Ca3Ti2O7 in #36 by HSE06 => computed band gap 4.1 eV [measured: band gap 3.94 eV (single crystal, 300 K, optical absorption)]
Th3As4 in #166 by r2SCAN+rVV10 => computed band gap 0.2 eV [measured: Th3As4 (I-43d): band gap 0.39 eV (experimental value quoted from Schoenes et al.)]
In8Ga6AlMoF32 in #1 by r²SCAN => computed band gap 2.1 eV
InAl2N3 in #36 by r²SCAN => computed band gap 2.8 eV
BiZr31O64 in #8 by r²SCAN => computed band gap 1.5 eV
BiSbO3 in P21/c by HSE06 => computed band gap 3.5 eV
BiTeOF7 in #2 by HSEsol => computed band gap 5.4 eV
BaTe3O9 in #11 by HSE06 => computed band gap 3.4 eV
SnP2S7 in C2 by HSE06+D3 => computed band gap 2.5 eV
α-MnTe in #194 by HSE06 => computed band gap 1.4 eV [measured: optical gap 1.3 eV (NiAs type, approximate value)]
wurtzite GaN in P63mc by DD-r2SCANH with spin-orbit coupling => computed band gap 3.7 eV [measured: band gap 3.44 eV (wurtzite, 300 K)]
Sc2O2Te in P21/m by DD-r2SCANH with spin-orbit coupling => computed band gap 2.0 eV